We ran r²SCAN on monoclinic Sc₄GeSe₂O (P2/m) and found that its ρ is 4.863 g cm⁻³, its avg. NN distance rNN is 2.516 Å, its unit-cell edge length a is 6.357 Å, its cell parameter along the b axis is 3.704 Å, its c-axis lattice parameter is 6.540 Å and its β angle of the conventional unit cell is 109.0 °.
When tetragonal V₂GaYO₈ (I-4) is calculated with r²SCAN, the ρ is 4.984 g cm⁻³, the avg. NN distance rNN is 1.798 Å, the unit-cell edge length a is 4.815 Å, the c-axis lattice parameter is 11.17 Å and the ⟨dNN⟩ (Ga site, 8-fold coordination) is 2.203 Å.
When orthorhombic Hg₃Se₂Te (C222) is calculated with r²SCAN, the ρ is 7.806 g cm⁻³, the avg. NN distance rNN is 2.707 Å, the unit-cell edge length a is 6.318 Å, the cell parameter along the b axis is 18.92 Å, the c-axis lattice parameter is 6.315 Å and the ⟨dNN⟩ (Hg site, 4-fold coordination) is 2.736 Å.
We ran r²SCAN on orthorhombic Zn₄Au₃NiSr₂ (Amm2) and found that its ρ is 8.861 g cm⁻³, its avg. NN distance rNN is 2.636 Å, its unit-cell edge length a is 6.121 Å, its cell parameter along the b axis is 6.040 Å, its c-axis lattice parameter is 11.01 Å and its mean nearest-neighbour (NN) distance of gold for a coordination number of 5 is 2.659 Å.
When Au2InAlS2Se2 (C2) is calculated with HSE, the ρ is 6.165 g cm⁻³, the avg. NN distance rNN is 2.363 Å, the unit-cell edge length a is 8.190 Å, the cell parameter along the b axis is 11.56 Å, the c-axis lattice parameter is 5.861 Å and the β angle of the conventional unit cell is 132.7 °.
When HfTi2Au (P4/mmm) is calculated with r²SCAN, the ρ is 10.70 g cm⁻³, the avg. NN distance rNN is 2.882 Å, the unit-cell edge length a is 3.052 Å, the c-axis lattice parameter is 7.856 Å and the ⟨dNN⟩ (Ti site, 12-fold coordination) is 2.963 Å.
When tetragonal BiNbO₅ (P4/n) is calculated with r²SCAN, the ρ is 6.575 g cm⁻³, the avg. NN distance rNN is 1.942 Å, the unit-cell edge length a is 6.959 Å, the c-axis lattice parameter is 3.984 Å and the ⟨dNN⟩ (Bi site, 4-fold coordination) is 1.996 Å.
We ran HSE on Pb3MgS4 (R-3m) and found that its ρ is 6.622 g cm⁻³, its avg. NN distance rNN is 2.863 Å, its unit-cell edge length a is 4.072 Å, its c-axis lattice parameter is 40.56 Å and its ⟨dNN⟩ (Mg site, 6-fold coordination) is 2.718 Å.
We ran r²SCAN on monoclinic ScCdAgSe₃ (Cm) and found that its ρ is 4.949 g cm⁻³, its avg. NN distance rNN is 2.580 Å, its unit-cell edge length a is 14.13 Å, its cell parameter along the b axis is 4.350 Å, its c-axis lattice parameter is 6.067 Å and its β angle of the conventional unit cell is 115.3 °.
We ran r²SCAN on MgZn7S4Se4 (P3m1) and found that its ρ is 4.468 g cm⁻³, its avg. NN distance rNN is 2.383 Å, its unit-cell edge length a is 3.926 Å, its c-axis lattice parameter is 25.78 Å and its ⟨dNN⟩ (Mg site, 4-fold coordination) is 2.480 Å.
When tetragonal AuSrSF (P4/nmm) is calculated with r²SCAN, the ρ is 7.451 g cm⁻³, the avg. NN distance rNN is 2.604 Å, the unit-cell edge length a is 4.058 Å, the c-axis lattice parameter is 9.087 Å and the ⟨dNN⟩ (Au site, 4-fold coordination) is 2.729 Å.
We ran r²SCAN on cubic Au₇V (Fm-3m) and found that its ρ is 17.09 g cm⁻³, its avg. NN distance rNN is 2.906 Å, its unit-cell edge length a is 8.220 Å and its ⟨dNN⟩ (Au site, 12-fold coordination) is 2.906 Å.
We ran r²SCAN on orthorhombic Cd₂HgS₂Se (Imm2) and found that its ρ is 5.870 g cm⁻³, its avg. NN distance rNN is 2.574 Å, its unit-cell edge length a is 4.238 Å, its cell parameter along the b axis is 4.240 Å, its c-axis lattice parameter is 17.90 Å and its ⟨dNN⟩ (Hg site, 4-fold coordination) is 2.621 Å.
We ran r²SCAN on SnGe3Pb6 (I-4m2) and found that its ρ is 7.428 g cm⁻³, its avg. NN distance rNN is 2.807 Å, its unit-cell edge length a is 4.612 Å, its c-axis lattice parameter is 33.20 Å and its ⟨dNN⟩ (Pb site, 4-fold coordination) is 2.870 Å.
When Ce2TeH4 (R-3m) is calculated with GGA-PBEsol, the ρ is 6.635 g cm⁻³, the avg. NN distance rNN is 2.419 Å, the unit-cell edge length a is 3.943 Å, the c-axis lattice parameter is 22.97 Å and the ⟨dNN⟩ (Ce site, 7-fold coordination) is 2.364 Å.
Experimentally, Au (fcc, Fm-3m) has a density of 19.32 g/cm³ (273 K). We ran r²SCAN on rhombohedral gold (Au) (R-3m) and found that its ρ is 18.63 g cm⁻³, its avg. NN distance rNN is 2.890 Å, its unit-cell edge length a is 2.890 Å, its c-axis lattice parameter is 21.85 Å and its minimum distance from Au to any other atom is 2.890 Å.
In experiments on SnCuSc (P63mc), a = 4.388, c = 6.83 Å (powder and single-crystal XRD). When hexagonal SnCuSc (P6₃mc) is calculated with r²SCAN, the ρ is 6.593 g cm⁻³, the avg. NN distance rNN is 2.675 Å, the unit-cell edge length a is 4.379 Å, the c-axis lattice parameter is 6.893 Å and the ⟨dNN⟩ (Sc site, 14-fold coordination) is 3.132 Å.
When tetragonal In₂Ru₄Lu₅Y (I4/mmm) is calculated with r²SCAN, the ρ is 10.71 g cm⁻³, the avg. NN distance rNN is 2.916 Å, the unit-cell edge length a is 4.806 Å, the c-axis lattice parameter is 21.46 Å, the mean nearest-neighbour (NN) distance of yttrium for a coordination number of 13 is 3.103 Å and the mean nearest-neighbour (NN) distance of lutetium for a coordination number of 13 is 3.144 Å.
We ran r²SCAN on BaCu2P4 (I4/mmm) and found that its ρ is 4.859 g cm⁻³, its avg. NN distance rNN is 2.423 Å, its unit-cell edge length a is 6.620 Å, its c-axis lattice parameter is 6.057 Å and its ⟨dNN⟩ (Cu site, 4-fold coordination) is 2.297 Å.
We ran r²SCAN on orthorhombic MgLa (Cmcm) and found that its ρ is 4.240 g cm⁻³, its avg. NN distance rNN is 3.171 Å, its unit-cell edge length a is 5.887 Å, its cell parameter along the b axis is 12.22 Å, its c-axis lattice parameter is 3.555 Å and its ⟨dNN⟩ (Mg site, 2-fold coordination) is 2.943 Å.
We ran r²SCAN on tetragonal ordered PbS₀.₅Te₀.₅ (I-42d) and found that its ρ is 5.745 g cm⁻³, its avg. NN distance rNN is 2.930 Å, its unit-cell edge length a is 6.910 Å, its c-axis lattice parameter is 13.90 Å and its ⟨dNN⟩ (Pb site, 4-fold coordination) is 3.006 Å.
We ran r²SCAN on monoclinic V₃NbTa₂AsP₅ (Cm) and found that its ρ is 7.817 g cm⁻³, its avg. NN distance rNN is 2.441 Å, its unit-cell edge length a is 11.59 Å, its cell parameter along the b axis is 3.256 Å, its c-axis lattice parameter is 9.829 Å and its β angle of the conventional unit cell is 106.4 °.
We ran r²SCAN on MgHg3O4 (P-43m) and found that its ρ is 8.934 g cm⁻³, its avg. NN distance rNN is 2.081 Å, its unit-cell edge length a is 5.043 Å and its ⟨dNN⟩ (Hg site, 4-fold coordination) is 2.263 Å.
We ran r²SCAN on monoclinic Sn₃CdZnO₈ (Cm) and found that its ρ is 6.490 g cm⁻³, its avg. NN distance rNN is 2.049 Å, its unit-cell edge length a is 10.27 Å, its cell parameter along the b axis is 6.234 Å, its c-axis lattice parameter is 5.412 Å and its β angle of the conventional unit cell is 102.0 °.
We ran HSE on PbTi2O5 (C2) and found that its ρ is 6.448 g cm⁻³, its avg. NN distance rNN is 1.904 Å, its unit-cell edge length a is 16.98 Å, its cell parameter along the b axis is 3.831 Å, its c-axis lattice parameter is 9.302 Å and its β angle of the conventional unit cell is 102.2 °.
We ran r²SCAN on hexagonal Ti₂Hf₃Sc (P-62m) and found that its ρ is 8.942 g cm⁻³, its avg. NN distance rNN is 3.033 Å, its unit-cell edge length a is 5.448 Å, its c-axis lattice parameter is 4.884 Å and its ⟨dNN⟩ (Ti site, 12-fold coordination) is 3.084 Å.
When tetragonal AlNi₄Rh₂Ge₅ (I4/mmm) is calculated with r²SCAN, the ρ is 8.913 g cm⁻³, the avg. NN distance rNN is 2.533 Å, the unit-cell edge length a is 4.214 Å, the c-axis lattice parameter is 17.43 Å and the ⟨dNN⟩ (Rh site, 14-fold coordination) is 2.778 Å.
When cubic Ni₃Mo (Pm-3n) is calculated with r²SCAN, the ρ is 9.612 g cm⁻³, the avg. NN distance rNN is 2.340 Å, the unit-cell edge length a is 4.547 Å and the minimum distance from Mo to any other atom is 2.542 Å.
When hexagonal NiCrP (P-62m) is calculated with r²SCAN, the ρ is 6.566 g cm⁻³, the avg. NN distance rNN is 2.308 Å, the unit-cell edge length a is 5.953 Å, the c-axis lattice parameter is 3.502 Å and the ⟨dNN⟩ (Cr site, 11-fold coordination) is 2.617 Å.
We ran r²SCAN on tetragonal BiIn₂CuSe₂ (I-4m2) and found that its ρ is 6.332 g cm⁻³, its avg. NN distance rNN is 2.605 Å, its unit-cell edge length a is 4.401 Å, its c-axis lattice parameter is 17.88 Å and its ⟨dNN⟩ (Bi site, 4-fold coordination) is 2.849 Å.
We ran r²SCAN on Be4Zn4S7Se (P3m1) and found that its ρ is 3.595 g cm⁻³, its avg. NN distance rNN is 2.193 Å, its unit-cell edge length a is 3.649 Å, its c-axis lattice parameter is 24.08 Å and its ⟨dNN⟩ (Be site, 4-fold coordination) is 2.193 Å.
When InSnS3 (P-31m) is calculated with r2SCAN+D3(BJ), the ρ is 4.459 g cm⁻³, the avg. NN distance rNN is 2.473 Å, the unit-cell edge length a is 6.498 Å, the c-axis lattice parameter is 6.716 Å and the ⟨dNN⟩ (Sn site, 4-fold coordination) is 2.481 Å.